Computed values

Crystal & Space group & Case & Functional & Remark & Result & experiment \\
\hline
rubidium chloride & Pm-3m, no. 221 & uniaxial strain ∥ [110]: +3.6%, transverse dimensions constant & RPBE & - & theoretical direct band gap 4.707 eV & unstrained RbCl (NaCl type, Fm-3m): band gap 8.2 eV \\
zirconium monofluoride & R-3m, no. 166 & - & PBE+D3(BJ) & - & density 5.522 g/cm^3; average nearest-neighbour interatomic distance 2.281 Å; cell length a 3.260 Å; c-axis length 21.60 Å; F-site bond length averaged over the 3 nearest neighbours 2.281 Å & - \\
MgGeO$_{2}$ & P4mm, no. 99 & at 1 GPa & rev-vdW-DF2 & - & reciprocal of the direction-averaged inverse hole effective mass 1.241 m₀ & - \\
HfNbV$_{2}$O$_{8}$ & P2, no. 3 & in the ferromagnetic phase & PBE & - & average DOS within approximately ±0.4 eV of the Fermi level 0.442 states/eV per atom; degree of spin polarisation around E$_{F}$ 98.24 %; highest spin moment of any atom 1.225 Bohr magnetons & - \\
ordered HfGeSe$_{0.5}$S$_{0.5}$ & P4mm, no. 99 & - & LDA & - & density 9.863 g/cm^3; average nearest-neighbour interatomic distance 2.648 Å; cell length a 3.600 Å; c-axis length 7.968 Å; Hf-site bond length averaged over the 9 nearest neighbours 2.752 Å & - \\
ordered Ga$_{0.5}$Al$_{0.5}$P$_{0.5}$Sb$_{0.5}$ & R3m, no. 160 & (0001)-plane biaxial strain: +2%, cell clamped out of plane & B3LYP & - & theoretical E$_{gap}$ 1.2 eV & - \\
TaPt$_{3}$Se$_{8}$ & P2/m, no. 10 & ε$_{biax}$ = +2.4% in the (100) plane & WC & - & theoretical E$_{gap}$ 0.0 eV & - \\
magnesium metastannate & R32, no. 155 & ε_[11-20] = +1.2%, uniaxial & PET-OMat-S (machine-learned potential) & - & atomic volume 12 Å^3/atom & - \\
cubic ReO3 & Pm-3m & +1% uniaxial strain along [001] & PBEsol & - & min. optical phonon freq. at Γ (imag. as negative) 344.6 1/cm & - \\
In2PAs & P3m1 & - & PBEsol & without LO-TO splitting & highest-frequency Γ mode without LO–TO splitting 318 1/cm & - \\
Fe$_{3}$Co$_{10}$Ni & P3m1, no. 156 & - & PBEsol & - & average DOS within approximately ±0.4 eV of the Fermi level 1.204 states/eV per atom; degree of spin polarisation around E$_{F}$ -31.33 %; highest spin moment of any atom 2.130 Bohr magnetons & - \\
HfSnSe$_{4}$ & P-3m1, no. 164 & ε$_{biax}$ = +0.8% in the (0001) plane & optB88-vdW & doubtful: the gap is so narrow that the bands may be inverted & average electron effective mass 0.39 m₀ & - \\
HfTaN$_{2}$ & P-6m2, no. 187 & - & SevenNet-0 (machine-learned potential) & without LO-TO splitting & highest-frequency Γ mode without LO–TO splitting 624 1/cm & - \\
arsenic trisulfide & C2/m, no. 12 & - & HSE06 & - & theoretical E$_{gap}$ 1.4 eV & As2S3 (amorphous): optical gap 2.4 eV (Tauc gap, bulk glass, approximate) \\
La$_{2}$Rh$_{2}$Cd & P4/mbm, no. 127 & - & rSCAN & - & average DOS within approximately ±0.2 eV of the Fermi level 0.641 states/eV per atom & - \\
HBr phase III & Cmc21 & - & GW (G0W0@PBE) & - & theoretical E$_{gap}$ 7.2 eV & - \\
ordered In$_{0.5}$Ga$_{0.5}$Se & I222, no. 23 & - & r2SCAN & - & atomic volume 26 Å^3/atom & - \\
HInO$_{2}$ & Pmn2$_{1}$, no. 31 & ε$_{biax}$ = -3.6% in the (001) plane & PBE & - & cell length a 3.217 Å; b lattice parameter 4.475 Å; c-axis length 5.534 Å; density 6.162 g/cm^3; average nearest-neighbour interatomic distance 1.426 Å; strain perpendicular to the (001) plane 2.995 % & HInO2 (Pmn21): a = 3.27, b = 4.56, c = 5.26 Å (diffraction, on the paper's own axes); unstrained HInO2 (Pmn21): density 6.25 g/cm³ (X-ray density) \\
MgBi2TiO6 & R-3 & - & MACE-MPA-0 (machine-learned potential) & - & min. optical phonon freq. at Γ (imag. as negative) 74.05 1/cm & - \\
ordered MgS$_{0.25}$Se$_{0.75}$ & R3m, no. 160 & - & PBEsol & - & atomic volume 25 Å^3/atom & - \\
Sn3Se5S & - & sheet, +1% biaxial strain in its plane & PBEsol & - & theoretical direct band gap 1.180 eV & - \\
ordered Si$_{0.5}$Ge$_{0.5}$O$_{2}$ & I4$_{1}$md, no. 109 & - & revTPSS & - & reciprocal of the direction-averaged inverse hole effective mass 1.232 m₀ & - \\
ordered PbSe$_{0.5}$Te$_{0.5}$ & R-3m, no. 166 & ε$_{biax}$ = +1% in the (0001) plane & PET-OMat-S (machine-learned potential) & - & atomic volume 33 Å^3/atom & - \\
WNbS$_{3}$Se & Cm, no. 8 & - & LDA & - & average DOS within approximately ±0.4 eV of the Fermi level 0.430 states/eV per atom & - \\
SnO2 & P6222 & - & PBE & - & average electron effective mass 0.40 m₀ & SnO2 (P42/mnm): electron mass 0.3 m_e (density-of-states) \\
strontium hafnate & Imma, no. 74 & - & r2SCAN & doubtful: it includes the strain energy of another functional's geometry & ΔE relative to I4/mcm -2.12 meV/atom & - \\
In3P2As & P3m1 & -1.5% biaxial strain in the (0001) plane & SCAN & - & atomic volume 26 Å^3/atom & - \\
ordered Ga$_{0.625}$Al$_{0.375}$Se & P3m1, no. 156 & - & HSE06@PBE & - & theoretical direct band gap 1.973 eV & - \\
Pd$_{2}$InBi & Pmn2$_{1}$, no. 31 & cell parameters taken from Pd$_{2}$InSb & MS2 & - & average DOS within approximately ±0.2 eV of the Fermi level 0.287 states/eV per atom & - \\
BiSbTe$_{3}$ & - & 2D slab & GLLB-SC & - & reciprocal of the direction-averaged inverse hole effective mass 0.729 m₀ & - \\
Ta$_{4}$CrC$_{5}$ & R-3m, no. 166 & ε$_{biax}$ = -0.5% in the (10-10) plane & PBEsol & - & strain perpendicular to the (10-10) plane 0.327 % & - \\
Li3Al2 & R-3m & +2.4% biaxial strain in the (11-20) plane & r²SCAN+D3(BJ) & - & average DOS within approximately ±0.2 eV of the Fermi level 0.186 states/eV per atom & - \\